DFT (PBEsol) gives PtNi₃Ge₄ (P4/mmm, #123) a unit cell dimension a of 2.989 angstrom, a lattice constant c of 11.96 angstrom, a calculated density of 10.28 g/cm^3 and an average nearest-neighbor distance of 2.565 angstrom. DFT (PBEsol) predicts that NbRu (P4/mmm, #123) (+2.4% shear deformation between [110] and [001]) has a DOS within ~0.2 eV of EF of 1.151 states/eV per atom, an average vF of 4.652 10⁵ m/s, an E(ε) − E(0) of 1.508 meV/atom and a tangential stress of 1.313 GPa. DFT (PBE) predicts that BaTiO3 (Pm-3m) (on the lattice of SrTiO3) has a frequency of the lowest Γ-point optical mode (negative values denote imaginary frequencies) of -93.78 cm-1 and a mean clamped-ion dielectric constant of 6.652. Experiment gives unstrained BaTiO3 (tetragonal perovskite, P4mm) an electronic permittivity of 5.3 (single crystal, ellipsometry). PBE+D3(BJ) predicts that CdI₂ (R3̄m, #166) has a G_Hill of 9.23 GPa, a Hill Young's modulus EH of 23.61 GPa, a second-order elastic constant C11 of 42.76 GPa, a second-order elastic constant C12 of 15.23 GPa and a second-order elastic constant C13 of 8.41 GPa. When CdI2 (CdI2 type, P-3m1) is measured, the shear modulus is 8.51 GPa (298 K, Hill average of single-crystal elastic constants, Brillouin scattering). DFT (PBEsol) gives InGaMgO4 (R3m) (-3% biaxial strain in the (0001) plane) (remark: without LO-TO splitting) a highest-frequency Γ mode without LO–TO splitting of 650 cm-1. SCAN gives wurtzite BP (P63mc) (+1% biaxial strain in the (0001) plane, other dimensions held) a frequency of the lowest Γ-point optical mode (negative values denote imaginary frequencies) of 222.3 cm-1. PET-MAD-S 1.6 (machine-learned potential) predicts that Na₃Ag₂F₅ (Immm, #71) (under uniaxial strain of -2% in the [001] direction) has a volume per atom of 13.4 Å3/atom. DFT-LDA gives Ti₂Ag (I4/mmm, #139) a calculated density of 7.047 g/cm^3, an average nearest-neighbor distance of 2.773 angstrom, a unit cell dimension a of 2.838 angstrom, a lattice constant c of 11.91 angstrom and an average nearest-neighbor distance at the 12-coordinate Ti site of 2.815 angstrom. In experiments on it, a = 2.95 Å (MoSi2 type (C11b)). DFT (PBE) gives SnGe₂C (P3m1, #156) (remark: doubtful: it includes the strain energy of another functional's geometry) a heat of formation of 0.44 eV/atom. SevenNet-l3i5 (machine-learned potential) gives Mn₃Ga (Pm, #6) ((001) plane strained biaxially by -0.75%) (remark: doubtful) a volume per atom of 11.9 Å3/atom. MACE-MPA-0+D3(BJ) (machine-learned potential) gives ScNbO₄ (P4̄m2, #115) a frequency of the lowest Γ-point optical mode (negative values denote imaginary frequencies) of -115.8 cm-1. PET-OMat-S (machine-learned potential) predicts that Ta₂WMo₂ (I4mm, #107) ((001) plane strained biaxially by +0.75%) has a volume per atom of 16.9 Å3/atom. PET-MAD-S 1.6 (machine-learned potential) gives Ni₃C (Pnma, #62) (under uniaxial strain of +3.6% in the [001] direction) a volume per atom of 9.2 Å3/atom. PBE+D3(BJ) gives Zr₄S₇Se (P3m1, #156) a heat of formation of -1.62 eV/atom. DFT (PBE) gives WMoSe2Te2 (Imm2) (+3% uniaxial strain along [001], other dimensions held) a harmonic average of the effective mass of holes over crystal directions of 1.034 m_e. DFT (PBEsol) predicts that β-Ge₃N₄ has an electron effective mass of 0.25 m_e.